Computed values

(010) HfO4Zr surface (P21/m), 5.4 Å thick | PBEsol | electron affinity χ: 2.74 eV
(11-20) BGaP2 surface (P3m1), 7.0 Å thick | PBEsol | electron affinity χ: 4.30 eV
(110) zinc-blende GaSb surface (F-43m), 4.3 Å thick | HSE06@PBE | electron affinity χ: 3.63 eV; vs experiment: electron affinity 4.06 eV (single crystal, (110) face, photoelectric threshold minus gap)
hexagonal MoTe2, 2D slab, number of layers: 1 | LDA | electron affinity χ: 3.91 eV; vs experiment: MoTe2 (P63/mmc): electron affinity 4.14 eV (film, 5.6 nm, UPS valence edge combined with the Tauc gap)
MoO8V2, tin-on-vanadium substitution (Sn_V) (site 2 of 2) in a sheet, on 1 of 6 sublattice sites | PBE (remark: doubtful) | electron affinity χ: 7.85 eV
BeCl2 (P-3m1), 2D slab, 3-layer | rev-vdW-DF2 | electron affinity χ: 1.93 eV
(100) AsIn5P4 surface (Imm2), 6.4 Å thick | RPBE | electron affinity χ: 4.19 eV
SiO2 (Cc), (010) surface, 4.4 Å film | PBEsol | electron affinity χ: 2.87 eV; vs experiment: SiO2 (phase not stated): electron affinity 0.9 eV
MgO2Zn, film with its surfaces parallel to the (11-20) planes, ~8 Å thick ({110} of the parent cubic lattice), outermost Zn replaced by Sn | PBEsol | electron affinity χ: 2.70 eV
BN (P-6m2), 2D slab, 2-layer | optB88-vdW (remark: doubtful) | electron affinity χ: 1.70 eV; vs experiment: BN (cubic, F-43m): electron affinity -0.3 eV
(010) GaIn2Sb3 surface (Imm2), 6.8 Å thick | HSE03 | electron affinity χ: 4.30 eV
Cd2SbPS6 (Cm), sheet, 2 layers | HSEsol (remark: doubtful) | electron affinity χ: 4.42 eV